Calculations on tetragonal Sr2CdNBi (space group P4/mmm) with r2SCAN yield a V/N of 26 Å^3/atom.
Calculations on tetragonal barium lead titanium sulfide BaPbTi2S6 (space group P4/mmm) (2/2 superlattice) with HSE06 yield a V/N of 22 Å^3/atom.
With SevenNet-0 (machine-learned potential), we obtain for Ti6AlSn (space group P-6m2) (1 + 1 superlattice) a V/N of 17 Å^3/atom.
With r²SCAN+SOC, we obtain for rhombohedral Ti2Al3Pt3 intermetallic (space group R-3m) (1/1 superlattice) a V/N of 15 Å^3/atom.
Calculations on orthorhombic vanadium molybdenum germanide VMoGe4 (space group Cmmm) (1/1 superlattice) with PET-MAD-S 1.6 (machine-learned potential) yield a V/N of 15 Å^3/atom.
Calculations on MgIr2Sn2 (space group Pmmn) with r2SCAN yield a V/N of 19 Å^3/atom.
Calculations on monoclinic HfZrNi2Si2Ge2 (space group Pm) (2/2 superlattice) with r²SCAN+rVV10 yield a V/N of 15 Å^3/atom.
Calculations on cubic ZrTl6 intermetallic (space group Fm-3m) with r2SCAN yield a V/N of 28 Å^3/atom.
Calculations on InBAl4P2Sb4 (space group Pmm2) (2 + 2 superlattice) with PET-OMat-S (machine-learned potential) yield a V/N of 26 Å^3/atom.
Calculations on BaSrMg2O8 (space group C2) (2 + 2 superlattice) with PBEsol yield a V/N of 13 Å^3/atom.
With SevenNet-0 (machine-learned potential), we obtain for Cr3Si-type Nb3Rh a V/N of 17 Å^3/atom. Experimentally, it has a volume of 16.73 Å³/atom (diffraction).
With PBEsol, we obtain for monoclinic Ca2CdZnSe2S2 (space group Pm) (2/2 superlattice) a V/N of 28 Å^3/atom.